r2SCAN predicts that LaAgAuIn (F4̄3m, #216) has an orbital-resolved DOS at E_F for La 5d (eV⁻¹ per La atom) of 0.63, an orbital-resolved DOS at E_F for La 4f (eV⁻¹ per La atom) of 0.056, an orbital-resolved DOS at E_F for Ag 4d (eV⁻¹ per Ag atom) of 0.047, an orbital-resolved DOS at E_F for Au 5d (eV⁻¹ per Au atom) of 0.065, an orbital-resolved DOS at E_F for In 5s (eV⁻¹ per In atom) of 0.016 and an orbital-resolved DOS at E_F for In 5p (eV⁻¹ per In atom) of 0.49.

r2SCAN gives RbGd₂F₇ (Cmmm, #65) a ΔE_hull of 47 meV atom⁻¹, a cohesive energy (E_coh) of 5.59 eV/atom and a mass density of 4.88 g/cm^3.

r2SCAN gives ScNi₅ (F4̄3m, #216) an atomic volume of 12.2 Å³/atom. As measured, ScNi5 (P6/mmm) has a volume of 12.34 Å³/atom (diffraction).

r²SCAN+rVV10 gives C24H22N4O8S2 (P-1) a ΔE_hull of 230 meV atom⁻¹, a cohesive energy (E_coh) of 5.01 eV/atom and a mass density of 1.62 g/cm^3.

r²SCAN+rVV10 gives P₂Cl₁₃ (P1̄, #2) a closest P–Cl contact distance of 2.01 angstrom and a Cl–Cl nearest-neighbor distance of 2.14 angstrom.

r2SCAN predicts that Rh₂AuSi (P4/mmm, #123) has an average QTAIM atomic volume of Rh of 15.2 Å3, an average QTAIM atomic volume of Au of 17.8 Å3 and an average QTAIM atomic volume of Si of 8.4 Å3.

r²SCAN+rVV10 gives GaICl (C2/m, #12) a number of electrons in occupied 4s states per Ga atom of 1.1, a centre of gravity of the occupied Ga 4s states with respect to the top of the valence band of -6.38 eV, a number of electrons in occupied 4p states per Ga atom of 1.7, a number of electrons in occupied 5p states per I atom of 5.0, a centre of gravity of the occupied I 5p states with respect to the top of the valence band of -2.10 eV and a number of electrons in occupied 3p states per Cl atom of 5.4.

r2SCAN predicts that MgWRh₂ (P4/mmm, #123) has an Im ε_inter at ħω = 0.5 eV of 21, an Im ε_inter at ħω = 0.75 eV of 22, an Im ε_inter at ħω = 1 eV of 30, an Im ε_inter at ħω = 1.25 eV of 34, an Im ε_inter at ħω = 1.5 eV of 32 and an Im ε_inter at ħω = 2 eV of 23.

HSE06 predicts that In₂CrBr₈ (C2/m, #12) has a maximum absolute local magnetic moment on Cr (atomic-sphere integration) of 3.59 μ_B.

r²SCAN+rVV10 gives Rb₅LiO₂Se (P4/mmm, #123) an in-plane (ab) electron effective mass of 0.47 m0 and an effective electron mass in the c direction of 0.40 m0.

r2SCAN predicts that Ta₂NbSe₄ (C2/m, #12) has an E_f of -0.86 eV/atom.

r2SCAN gives Y3Mg2Cu7 (R-3m) an E_f of -0.13 eV/atom.

HSE06 gives K₂SnCl₄F₂ (C2/m, #12) a computed band-gap energy of 4.69 eV.

r²SCAN+rVV10 shifted to the HSE06 gap predicts that CaEuI₄ (P2/m, #10) has a RI (λ = 589 nm, ⊥ ab plane) of 1.88, a RI at 589 nm (along a) of 1.92 and a refractive index n_b at 589 nm of 1.93.

r²SCAN+rVV10 predicts that NpOCl₄ (I4/m, #87) has an effective electron mass in the c direction of 1.3 m0.

r2SCAN gives Cs₄PtS (P4/mmm, #123) a G-modulus of 5.5 GPa, an elastic modulus of 14.8 GPa, a Poisson's ratio σ of 0.33, a mass density of 4.67 g/cm^3, a bulk modulus of 14.7 GPa and a universal anisotropy index A^U of 0.73.